Calculated properties

Within r²SCAN, Ca₂SrO₃ (space group P3̄m1, #164) is found to have an electron effective mass of 0.55 electron masses.
Within GLLB-SC, BiSbO₃ (space group Pna2₁, #33) (+3% uniaxial strain along [100]) is found to have a calculated smallest direct gap of 4.180 eV.
Within vdW-DF2, NaCdIrH6 (space group F-43m) is found to have a formation energy of -0.27 eV per atom.
Within r2SCAN+SOC, Hf₅Te (space group C2/m, #12) (remark: doubtful: it includes the strain energy of another functional's geometry) is found to have a formation energy of -0.15 eV per atom.
Within GGA-PBEsol, tetragonal barium peroxide (space group I4/mmm, #139) (-4.5% biaxial strain in the (110) plane, other dimensions held) is found to have an energy relative to the unstrained cell of 49.75 meV/atom and a mean in-plane stress, positive in tension of -12.29 GPa.
Within r²SCAN, K3SbTe3 (space group R3m) (remark: without LO-TO splitting) is found to have a highest zone-center phonon of 169 cm⁻¹.
Within rVV10, SnHf₂S₆ (space group C2/m, #12) is found to have a volume of 23.2 Å³ per atom.
chalcopyrite zinc germanium arsenide was studied in HSE (remark: without LO-TO splitting), where its highest zone-center phonon equals 279 cm⁻¹. Experiment gives it a highest zone-centre phonon of 276 cm⁻¹ (room-temperature micro-Raman).